Simulation summary

According to HSE06+D3, LiNiPO4 [Pnma] (remark: D3 may have made this false; in its own antiferromagnetic order) has a magnetization M of 0.00 μB/atom.

At the PBEsol, Reuss's bound at 300 K, on the crystal relaxed again in that level, rhenium carbide (Re₂C) [P6₃/mmc, #194] shows a B0 of 417 GPa. Measurements on Re2C (P63/mmc) find a bulk modulus of 375 GPa (single crystal, single-crystal XRD under compression).